Simulation summary

crystal & symmetry & system & lab value & theory & remark & result \\
\hline
3R-molybdenum(IV) sulfide & - & +1.5% shear deformation between [0001] and [11$\bar{2}$0] & unstrained MoS2 (2H, P63/mmc): hole mass 0.8 m_e (in the basal plane, 20 K, ARPES) & GLLB-SC & - & orientationally averaged effective hole mass (harmonic average) 0.703 mₑ \\
cubic BiCuLi$_{2}$ & Fm$\bar{3}$m, no. 225 & at p = 4 GPa & - & GGA-PBEsol & - & lowest zone-centre optic mode frequency (negative when imaginary) 69.24 cm⁻¹ \\
Sn3CdO4 & Cm & on the lattice of Sn3GeO4 & - & rev-vdW-DF2 & - & computed band gap E$_{g}$ 0.54 eV \\
TaYBr$_7$Cl & No. 1 & - & - & PBE+D3(BJ) & - & formation energy -1.54 eV/atom \\
PtNi3Al4 & Pm & - & - & GGA-PBEsol & - & atomic volume 12.7 Å³ per atom \\
MoW3S6Se2 & Cm & +0.8% uniaxial strain along [001] & - & PBE+D3(BJ) & - & atomic volume 18.1 Å³ per atom \\
monoclinic AgInSb$_{2}$ & C2/m, no. 12 & - & - & PET-OMAD-S (machine-learned potential) & - & formation energy 0.12 eV/atom \\
rock-salt CsBr & Fm-3m & at 1 GPa & - & SCAN & - & atomic volume 45.2 Å³ per atom \\
hexagonal AsNi$_{6}$P$_{3}$Sc & P$\bar{6}$m2, no. 187 & +2.4% axial strain in the [0001] direction & - & PET-OMAD-S (machine-learned potential) & - & E$_{strain}$ 4.069 meV atom⁻¹; uniaxial stress (tension positive) 4.507 GPa \\
hexagonal BiCa$_{3}$P & P$\bar{6}$m2, no. 187 & - & - & PBE+D3(BJ) & - & atomic volume 35.3 Å³ per atom \\
Janus SSeSn & P3m1, no. 156 & - & - & MACE-MPA-0+D3(BJ) (machine-learned potential) & - & B$_{0}$ 32 GPa \\
monoclinic Al$_{2}$NbO$_{8}$Ta & C2/m, no. 12 & - & - & GGA-PBE & - & atomic volume 10.6 Å³ per atom \\
In$_{3}$SSe$_{2}$ & - & 2D sheet & - & r2SCAN meta-GGA & doubtful & orientationally averaged effective hole mass (harmonic average) 3.638 mₑ \\
2H-silver indium oxide & P6$_{3}$/mmc, no. 194 & - & AgInO2 (3-layer polytype, R-3m): highest zone-centre phonon 614 cm⁻¹ (powder, Raman) & GGA-PBE & without LO-TO splitting & highest Γ-point phonon frequency 606 cm⁻¹ \\
monoclinic AsGaInP & C2, no. 5 & C2 atomic arrangement & - & r2SCAN meta-GGA & doubtful: it includes the strain energy of another functional's geometry & energy relative to the I212121 ordering 1.236 meV atom⁻¹ \\
monoclinic indium germanate & - & - & band gap 4.43 eV & DFT-LDA & - & computed min. direct gap 1.954 eV \\
hexagonal Ag$_{3}$Ru$_{7}$ & P$\bar{6}$m2, no. 187 & - & - & SevenNet-0 (machine-learned potential) & - & formation energy 0.16 eV/atom \\
Ca2In2O5 & Ima2 & - & - & HSE06+D3(BJ)-ATM & - & computed band gap E$_{g}$ 2.26 eV \\
BiNbTe4 & P21/m, No. 11 & at p = 3 GPa & - & PBE+D3(BJ) & - & atomic volume 26.6 Å³ per atom \\
SnGe2Si2 & R3m & -3.6% biaxial strain in the (0001) plane & - & GGA-PBE & doubtful: this method may have relaxed the cell to another structure than the given one & atomic volume 24.1 Å³ per atom \\
cubic PbS$_{2}$Sn & Fd$\bar{3}$m, no. 227 & - & - & GGA-PBE & doubtful: it includes the strain energy of another functional's geometry & energy relative to the R$\bar{3}$m ordering -0.021 meV atom⁻¹ \\
ReMoO6 & Cmmm & -1.5% biaxial strain in the (100) plane & - & GGA-PBE & - & avg. in-plane stress (+ = tension) -7.308 GPa \\
Zr2NbCN2 & Immm & - & - & GGA-PBEsol & - & formation energy -1.46 eV/atom \\
Ni4B3 & C2/c & - & - & GGA-PBEsol & - & density of states N(E) averaged over approximately E$_{F}$ ± 0.4 eV 0.426 states/eV per atom \\